Computed values

Sr, slab model of the (10-10) surface, ~7 Å thick | DFT (PBEsol) | work function Φ: 2.6 eV
Sn3WS8 (space group R-3m) | PW91 | D(E) averaged from about 0.4 eV below to about 0.4 eV above EF: 0.400 states/eV per atom
Fe5Pt3Ni4 (space group Pm) | DFT (PBEsol) | net magnetic moment μ: 1.4 μB/atom
MgCaSr2C4O12 (space group Pm) | DFT (PBE) (remark: doubtful) | directional harmonic mean hole mass ⟨1/mh*⟩⁻¹: 2.880 m0
MoTiS4 (space group P-6m2), N replacing S (next to 3 Ti), 1 in every 16 substituted | DFT-LDA (remark: doubtful: it includes the strain energy of another functional's geometry) | energy of substitution: 0.5 eV
Co2P (space group Pnma) | PET-OMat-S (machine-learned potential) | V/N: 11 A^3/atom; vs experiment: volume 10.92 Å³/atom (diffraction)
MgLiNaC2O6 (space group R3) | SevenNet-0 (machine-learned potential) | V/N: 11 A^3/atom
PtPdGeSi (space group P21/m), (010) surface, 5.4 Å film | DFT (PBEsol) | work function Φ: 4.7 eV